Q: What does r2SCAN+D4 give for Y2H5Cl in R3m, #160?
A: The volume is 12.1 Å³ per atom.

Task: estimate the r2SCAN result for Ag3F8 (silver fluoride) in P-1, #2.
Answer: volume 15.0 Å³ per atom
Measurements on Ag3F8 (P21/c) find a volume of 13.71 Å³/atom (diffraction).

Task: estimate the r2SCAN result for Al2B2P2O11 in Imm2.
Answer: volume 19.6 Å³ per atom

Q: What does r2SCAN+rVV10 give for Ni5Zr3Te6 (nickel zirconium telluride) in P3, #143?
A: The volume is 21.9 Å³ per atom.

Task: estimate the r2SCAN+rVV10 result for KCa(OH)3 in R3c.
Answer: volume 12.1 Å³ per atom

Q: What does r2SCAN+D4 give for (C2H6O)(Cl2) in P21/m?
A: The volume is 11.6 Å³ per atom.

Q: What does PBE give for Mg2TiB6 (magnesium titanium boride) in P6/mmm, #191?
A: The volume is 9.2 Å³ per atom.

Q: What does PBEsol give for Sm2Mg3Os intermetallic in P4/mmm, #123?
A: The volume is 24.1 Å³ per atom.

Q: What does r2SCAN give for Fe4Co5Ge3 (iron cobalt germanide) in Imm2, #44?
A: The volume is 11.5 Å³ per atom.

Q: What does r2SCAN give for LiRhO2 in Fd-3m?
A: The volume is 9.5 Å³ per atom.

Q: What does r2SCAN give for Li4Fe4N5 in I-4m2?
A: The volume is 9.7 Å³ per atom.

Q: What does PBE give for SrPdSb (strontium palladium antimonide) in Pnma, #62?
A: The volume is 25.3 Å³ per atom.